Simulation summary

formula, space group, case, theory, volume [Å³ per atom], experiment
Ni4Au3, "I4/mmm, tetragonal", -, PBEsol, 13.3, -
MgTa2S4, Imm2, at 4 GPa, r2SCAN, 17.6, -
FePtPdNi, "Pmm2, orthorhombic", -, EAM (force field), 12.8, -
Sm4SbSe3, "I4/mmm, tetragonal", -, PBEsol, 27.8, -
IrCo2RuSi4, Pmmm, at 15 GPa, r2SCAN, 11.2, -
AgCu4CoSn2, "Pmm2, orthorhombic", under biaxial strain of +2% in the (010) plane, SevenNet-l3i5 (machine-learned potential), 15.2, -
A15 trivanadium silicide, "Pm-3n, cubic", -, MACE-MPA-0 (machine-learned potential), 12.7, volume 13.03 Å³/atom (diffraction)
P4SO6, "P21/c, monoclinic", -, HSE06+D3(BJ), 15.8, -
gallium (Ga), "R-3m, rhombohedral", under biaxial strain of -2.25% in the (0001) plane, PET-MAD-S 1.6 (machine-learned potential), 20.7, "unstrained Ga (Cmcm): volume 18.68 Å³/atom (257 K, diffraction)"
ZrNbSe3Te, "Pm, monoclinic", under biaxial strain of -3% in the (001) plane, rVV10, 24.4, -
SrCu2O3, "Pmmn, orthorhombic", under biaxial strain of +1.6% in the (010) plane, PET-MAD-S 1.6 (machine-learned potential), 13.5, -
Ti6CoCu, "I4/mmm, tetragonal", -, PBEsol, 14.8, -
La2PtPd, "Pmc21, orthorhombic", -, PBEsol, 24.3, -
In9SnBi2, "P4/mmm, tetragonal", -, r2SCAN, 27.8, -
Cd2SeTe, "Pmn21, orthorhombic", -, PET-MAD-S 1.6+D3(BJ) (machine-learned potential), 31.3, -
BaKNiF6, "P312, trigonal", -, PBEsol, 17.0, -